Calculated properties

At the LDA level, LiNi3Si in R3m, #160 shows a calculated density of 7.04 g/cm^3 and a total density of states (TDOS) at EF of 0.66 per eV per atom.
At the r²SCAN level, ScNbS2 in R-3m, #166 (spin-paired calculation) shows a calculated density of 4.99 g/cm^3, an atomisation energy per atom of 5.45 eV per atom and a total density of states (TDOS) at EF of 0.73 per eV per atom.
According to r²SCAN, CuFe3Sb2O8 in R-3m, #166 has an average volume per atom of 12.9 Å³/atom.
At the HSE06, on r²SCAN+rVV10's cells level, CsAgF2 in P4/nmm, #129 shows a HSE06 band gap pressure coefficient of 96 meV per GPa and a HSE06 band gap volume deformation potential of -3.39 eV.
At the r²SCAN level, Pd6Al2B in P-62m, #189 shows a calculated density of 9.60 g/cm^3, a decomposition energy (negative if stable) of 37 meV per atom, an atomisation energy per atom of 4.83 eV per atom and a total density of states (TDOS) at EF of 0.35 per eV per atom.
At the r²SCAN+rVV10 level, Mn3Rh4As in Im-3m, #229 shows a magnetization M of 1.75 μ_B/atom.
At the vdW-DF3-opt2 level, WOSCl2 in Imm2, #44 shows an average volume per atom of 23.5 Å³/atom.
At the r²SCAN+U level, LiV2Br6 in P312, #149 shows a magnetization M of 0.56 μ_B/atom.
At the DD-RSH-CAM with spin-orbit coupling level, As2P2Te in P2_12_12_1, #19 shows a theoretical bandgap difference (lowest direct − fundamental, DD-RSH-CAM) of 0.28 eV.
At the PBE level, CrClF in Pmmn, #59 shows an enthalpy of formation of -1.54 eV per atom.
At the r²SCAN level, PdBi in P6_3/mmc, #194 shows a shear modulus μ of 26 GPa and a Young's modulus of 72 GPa.
At the r²SCAN+rVV10 level, RbBrF2 in I4/mcm, #140 shows a magnetization M of 0.00 μ_B/atom.
At the r²SCAN+U level, BeV2O6 in I4/mmm, #139 shows an average volume per atom of 22.7 Å³/atom.
At the r²SCAN level, SrCoTeO6 in P312 shows a theoretical direct band gap of 0.76 eV.
At the PBE level, CsRbF2 in Fd-3m shows an enthalpy of formation of -2.63 eV per atom.
According to r²SCAN, LaBC5 in C2, #5 has a calculated density of 4.29 g/cm^3, a decomposition energy (negative if stable) of -17 meV per atom, an atomisation energy per atom of 7.16 eV per atom and a total density of states (TDOS) at EF of 0.24 per eV per atom.
According to PBE, Ir2Sb in Fm-3m, #225 has a calculated density of 15.04 g/cm^3, a decomposition energy (negative if stable) of 362 meV per atom, an atomisation energy per atom of 5.60 eV per atom and a total density of states (TDOS) at EF of 0.34 per eV per atom.
At the r²SCAN+U fit to orders, Monte Carlo level, Cs3Co2Fe2O8 in C2, #5 (transition: Curie) shows a Curie temperature from energy mapping of 1126 K.
According to r²SCAN, LiCo2Mn3O8 in C2/m has an enthalpy of formation of -1.88 eV per atom.
At the r²SCAN level, double perovskite K2LiAlH6 shows a first-stage gravimetric H2 release capacity of 3.13 %.
At the r²SCAN+U level, Li2AgFeO4 in I-4m2 shows an enthalpy of formation of -1.39 eV per atom.
According to r²SCAN, Sr2Au6Zn3 in R-3c, #167 has a magnetization M of 0.00 μ_B/atom.
According to r²SCAN linear response, MnFe2TcO6 in Pc, #7 (transition: Néel) has a Weiss constant θ from linear-response Jij of -992 K, a magnon band width W_mag (linear-response method) of 188 meV and a magnon velocity from linear response of 36.3 km/s.
According to PBE, FeWO4 in F-43m, #216 has a calculated density of 3.19 g/cm^3, a decomposition energy (negative if stable) of 32 meV per atom, an atomisation energy per atom of 6.08 eV per atom and a total density of states (TDOS) at EF of 0.72 per eV per atom. When FeWO4 (ferberite, P2/c) is measured, the density is 7.51 g/cm³ (natural mineral).
At the HSE06 level, Cs2AgPtCl5 in P4/mmm, #123 shows a theoretical band gap of 2.45 eV.
At the r²SCAN+rVV10 level, KCu3Te2 in C2/m, #12 shows an average volume per atom of 22.7 Å³/atom. Measurements on it find a volume of 23.66 Å³/atom (diffraction).
According to PBE, half-Heusler ScPdBi in F-43m, #216 has an enthalpy of formation of -0.82 eV per atom.
At the PBE level, MnFe2P6 in Pnnm, #58 shows a site magnetic moment (max.) of 0.96 Bohr magnetons and a ferromagnetic stabilization energy relative to the lowest competing magnetic order of 7 meV per magnetic atom.
According to r²SCAN, PdHfS2 in Pnma, #62 has an average volume per atom of 18.5 Å³/atom.
According to PBE, Li2CaNi6Rh3 in R-3m, #166 has a calculated density of 6.94 g/cm^3, a decomposition energy (negative if stable) of 114 meV per atom, an atomisation energy per atom of 4.27 eV per atom and a total density of states (TDOS) at EF of 1.25 per eV per atom.
According to diffusion Monte Carlo on cohesion (with LDA's fixed nodes, against r²SCAN), Ba3Zr3O6N2 in C2/m has a DMC correction to the cohesive energy of 0.00 eV per atom.
At the AFQMC on cohesion (with the RPA's size correction) level, CsAgF4 in C2/m, #12 shows an AFQMC cohesive energy of 2.92 eV per atom and a proportion of the cohesion energy arising from correlation effects of 51 %.